iridium (Ir)
functional: r²SCAN
c44: 276.9 GPa
ν_VRH: 0.239
aggregate compressional wave velocity V_P: 5.592 km/s
S-wave velocity of the polycrystalline material: 3.276 km/s
Debye characteristic temperature from elastic data: 445.5 K
lab value: C44 256 GPa (single crystal, 300 K), Poisson's ratio 0.26, longitudinal speed of sound 5380 m/s (fcc, 293 K), transverse speed of sound 3.145 km/s (298 K, quasi-isotropic), Debye temperature 420 K (calorimetric, limit T to 0 K)

Ga2AlN3 (space group P63mc, #186)
functional: r2SCAN+rVV10
remark: doubtful: it includes the strain energy of another functional's geometry
relative energy vs. the P3m1 ordering with 33% heteroatomic pairs: 0.080 meV atom⁻¹

Sc4GeAlC2 (space group P-6m2, #187), under uniaxial strain of +1.5% in the [0001] direction
functional: PBE
average volume per atom: 17.4 A^3/atom

CaGa2 (space group Fd-3m, #227)
functional: PBEsol
softest optical mode frequency at q = 0 (negative if unstable): 96.36 cm⁻¹

FePt2Ni4 (space group R-3m, #166), (0001) in-plane biaxial strain of -2.4%
functional: PBE
strain perpendicular to the (0001) plane: 1.703 %

rock-salt indium(III) phosphide
functional: LDA
average volume per atom: 20.0 A^3/atom
lab value: InP (F-43m): volume 25.03 Å³/atom (diffraction)

BiSbSe2Te, two-dimensional (2D) nanosheet
functional: LAK
electron affinity (EA): 4.60 eV

Ta3Se4 (space group C2/m, #12)
functional: PBEsol
electronic density of states near the Fermi level (within about 0.2 eV): 0.486 states/eV per atom

LiFeP (space group P4/nmm, #129)
functional: PBEsol
average volume per atom: 13.1 A^3/atom

CrTiHfN3 (space group I4mm, #107)
functional: PBE
calculated E_gap: 0.00 eV

ZrSnSe4, two-dimensional (2D) nanosheet
functional: PBEsol
WF: 5.84 eV

cubic perovskite CaMoO3, at 12 GPa
functional: PET-OMAD-S (machine-learned potential)
remark: without LO-TO splitting
highest-frequency Γ mode without LO–TO splitting: 780 cm⁻¹